Computed values

According to r²SCAN+rVV10, the Sc-Pt-Sn compound Sc₅Pt₄Sn (space group P4/mmm, no. 123) has a theoretical Eg of 0.00 eV.
According to r²SCAN, Ruddlesden-Popper Ba₂ZrO₄ (+4.5% shear strain between [001] and [100]) has an energy relative to the unstrained structure of 4.854 meV per atom and a shear stress of 2.031 GPa.
At the LDA level, Eu₂H₃Cl (space group P-3m1, no. 164) (+2.4% biaxial strain in the (0001) plane) shows a total magnetic moment per atom of 2.33 μ_B/atom.
At the HSE level, Sr2YO3 (space group P-3m1) (P-3m1 order with 17% unlike pairs) (remark: doubtful: it includes the strain energy of another functional's geometry) shows an E − E(P-3m1 order, 33% unlike pairs) of 2.936 meV per atom.
At the BEEF-vdW level, Rh5Co (space group P-3m1) (+1% biaxial strain in the (0001) plane, other dimensions held) shows an electronic density of states near the Fermi level (within about 0.2 eV) of 1.339 states/eV per atom, a spin polarisation of the electronic states near the Fermi level of -8.97 % and a maximum atom-resolved spin moment of 1.772 Bohr magnetons.
At the MACE-MPA-0 (machine-learned potential) level, Cd₂ZnHgTe₄ (cadmium zinc mercury telluride) (space group Pmm2, no. 25) shows an incompressibility of 37 GPa.
At the rev-vdW-DF2 level, SrTiO₃ (strontium titanium oxide) (space group P4mm, no. 99) (on the lattice of BaTiO3) shows a directionally averaged hole effective mass (harmonic mean) of 1.276 m0.
According to EAM (force field), TiPt3Ag2 (space group Cmmm) (remark: doubtful: it relaxed to a cell whose proportions differ from the given one's by over 8%; without LO-TO splitting) has an ω_max(Γ) of 247 cm^-1.
In experiments on Ni3Ge (Pm-3m), the C44 is 103 GPa (single crystal). According to LDA, L12 Ni₃Ge has a single-crystal elastic constant C44 of 125.8 GPa, a polycrystalline Poisson's ratio ν (Hill average) of 0.312, a vL (polycrystal) of 6.280 km/s, a polycrystalline transverse sound velocity of 3.281 km/s and a ΘD (elastic) of 497.7 K.
When LuPO4 (I41/amd) is measured, the formation enthalpy is -1956 kJ/mol (powder, 298.15 K, oxide-melt solution calorimetry). According to N12, zircon-type LuPO₄ has an enthalpy of formation of -3.06 eV atom⁻¹.
At the PET-OMAD-S+D3(BJ) (machine-learned potential) level, K₃BiAs₆Se₁₂ (space group P-3, no. 147) (-1% uniaxial strain along [1-100]) shows a volume of 25.3 Å³ per atom.
According to GGA-PBEsol, the Ti-Co-Ni-Al compound Ti₂Co₅NiAl₄ (space group I4/mmm, no. 139) has a single-crystal elastic constant C33 of 273.1 GPa, a single-crystal elastic constant C44 of 111.4 GPa, a polycrystalline Poisson's ratio ν (Hill average) of 0.326, a vL (polycrystal) of 6.685 km/s, a polycrystalline transverse sound velocity of 3.400 km/s and a ΘD (elastic) of 497.7 K.
At the r²SCAN level, In₃N₂Sb (space group P31m, no. 157) (-1% uniaxial strain along [0001]) shows a theoretical Eg of 0.00 eV.
At the HSE level, ScInGaCoO₆ (space group R3, no. 146) shows a theoretical Eg of 4.50 eV.
At the PET-OMat-S+D3(BJ) (machine-learned potential) level, Mo₃S₂Se₄ (space group Cm, no. 8) (remark: without LO-TO splitting) shows an ω_max(Γ) of 421 cm^-1.
According to PET-OMAD-S (machine-learned potential), Ti₄TaC₅ (titanium tantalum carbide) (space group I4/m, no. 87) (at 15 GPa) has a volume of 9.6 Å³ per atom.